Calculated properties

Formula, Symmetry, System, Functional, Remark, Result, experimental value
MnNb2Si2(100) surface, P4/mbm, 6.3 Å thick film, HISS, not the ground state, mean density of states in a window of roughly ±0.2 eV centred on E_F 0.381 states/eV per atom; spin polarization P close to the Fermi level -33.89 %; maximum local spin moment 4.202 μB, -
C3N3P2Ti8, P-3m1, "substitutional sulfur impurity at the phosphorus site, 16.7% S doping", r2SCAN+D3(BJ), -, mean density of states in a window of roughly ±0.4 eV centred on E_F 0.295 states/eV per atom, -
IrPTe, Pmn21, -, r2SCAN, -, mean atomic volume 19.3 Å^3/atom, -
In2NOY6, Fm-3m, "substitutional sulfur impurity at the nitrogen site, 25% S doping", r2SCAN, -, mean density of states in a window of roughly ±0.4 eV centred on E_F 0.493 states/eV per atom, -
Se6Sn2Zr, R-3, -, rVV10, doubtful: it relaxed to a cell whose proportions differ from the given one's by over 8%, mean atomic volume 27.0 Å^3/atom, -
CaBi2SnO6, R3, "Ti substituting for Sn, 1 in 4", HSE06, doubtful: it includes the strain energy of another functional's geometry, energy of substitution -4.65 eV, -
Au3Cu5Sn8, P-3m1, "neutral Au-on-Sn antisite (site 4 of 4), 48-atom cell", r2SCAN, -, "avg. 1NN radial relaxation around the defect (+ outward, − inward) -0.006 Å; maximum change in position of a host atom 0.086 Å", -
BiN2SnTi4, P-6m2, "neutral titanium vacancy (site 1 of 2), 32-site supercell, all Δμ = 0 relative to the elemental phases", BLYP, doubtful: it includes the strain energy of another functional's geometry, E_form 1.00 eV, -
Cu5In4Ni3(10-10) surface, P-3m1, 3.7 Å thick film, HSE06, -, work function φ 4.06 eV, -
Cd2SnGeP3As, P1, -, GAM, -, hole conductivity effective mass (directional harmonic mean) 0.135 m₀, -
baddeleyite (zirconium(IV) oxide), -, "substitutional tungsten impurity at the zirconium site, 1 out of 8", HLE16, "doubtful: differences from other cells or methods may come from unequal k-meshes, smearings or other settings", maximum local spin moment 1.808 μB, -
BrClH6K4Pd2, Imm2, -, PBEsol, -, theoretical band gap 2.19 eV, -
AlGaLa, P63/mmc, "substitutional silicon impurity at the aluminum site, 1 out of 8", r2SCAN, -, energy of substitution -0.47 eV, -
Cu2GaTi(110) surface, Fm-3m, 8.4 Å thick film, mBEEF, -, work function φ 4.75 eV, -
Zr2SSeTe2, Pm, "sheet, 1 layer", LDA, doubtful, work function φ 5.09 eV, -
Sr2MgIn7, P-4m2, "neutral Sr-on-Mg antisite, 40-atom cell, from the pure elements", r2SCAN+D3(BJ)-ATM+SOC, doubtful: it includes the strain energy of another functional's geometry, E_form 0.35 eV, -
CeS2, Fm-3m, -, r2SCAN, -, mean atomic volume 23.4 Å^3/atom, CeS2 (Pnma): volume 22.42 Å³/atom (diffraction)
In3Mg12Pt, P4/mmm, "neutral native platinum interstitial, supercell size: 32 atoms", r2SCAN-L, -, mean density of states in a window of roughly ±0.4 eV centred on E_F 0.399 states/eV per atom, -
GeNiSn2Sr, I4mm, -, HSE06, -, mean density of states in a window of roughly ±0.4 eV centred on E_F 0.266 states/eV per atom, -
As4B2GaIn(010) surface, P1, 3.7 Å thick film, HSE06, -, theoretical band gap 1.89 eV, -
BrHK2S(010) surface, P21/m, 12.0 Å thick film, r2SCAN, -, ionization energy 5.01 eV, -
Au3Sn4, C2/m, "(100) surface, 3.8 Å film", WC, -, work function φ 4.36 eV, -
BPt2(010) surface, Fddd, 6.4 Å thick film, HSE06, -, work function φ 5.43 eV, -
Ga2AlPAs2, C2, "neutral Ga interstitial, 48-atom cell, from the pure elements", r2SCAN, doubtful, E_form 3.57 eV, -